Computed values

crystal; symmetry; case; experiment; method; remark; calculated E_g^dir [eV]
scheelite-type HfSiO4; -; under biaxial strain of +1.2% in the (110) plane; -; HSE06 hybrid DFT; -; 6.814
BaSrLa4Ca2O10; I422; -; -; HISS; -; 5.169
monoclinic ZnAg2SiSSe3; Cm; -; -; r²SCANh; -; 1.679
monoclinic In2TlRbCl4; P2/m; under biaxial strain of +2.4% in the (010) plane; -; r2SCAN meta-GGA; -; 2.450
tetragonal CdAg2GeS4; I-42m; -; CdAg2GeS4 (Pna21): band gap 2.32 eV (UV/vis/NIR diffuse reflectance); PBEsol+D3(BJ); -; 0.565
Mg2SnGeN4; Pmn21; -; -; HSE06 hybrid DFT; -; 2.748
orthorhombic Al3NP2; Imm2; -; -; HLE17; -; 1.370
cubic Mg2GeO4; Fd-3m; +3.6% [001] uniaxial strain; Mg2GeO4 (spinel, Fd-3m): optical gap 5.1 eV (film, spectroscopic ellipsometry); DD-r²SCANH; -; 6.648
orthorhombic Al3AsSb2; Imm2; -; -; CAM-B3LYP; -; 4.531
1T-HfS2; -; +3% [1-100] uniaxial strain; -; QSGW; -; 3.152
H3OI; R3m; on the lattice of H3OBr; -; DFT-LDA; doubtful: it relaxed to a cell whose proportions differ from the given one's by over 8%; 5.612
rhombohedral BiTaNa2O6; R3; (0001) in-plane biaxial strain of +1.6%, no out-of-plane cell relaxation; -; DD-r²SCANH; -; 3.235
r-BN; R3m; -; BN (hexagonal (layered), P63/mmc): smallest direct gap 6.42 eV (film, 300 K, photocurrent excitation spectroscopy); sX-LDA; -; 5.885
rhombohedral ordered Mg0.8Zn0.2O; R-3m; under biaxial strain of +1.6% in the (0001) plane; -; r²SCANh; -; 5.023
tetragonal HgCd2S2Te; I-4m2; -; -; DD-PBE0; -; 0.852
CGe2Si5; I-42m; +2.25% shear strain between [110] and [001]; -; r2SCAN meta-GGA; -; 0.495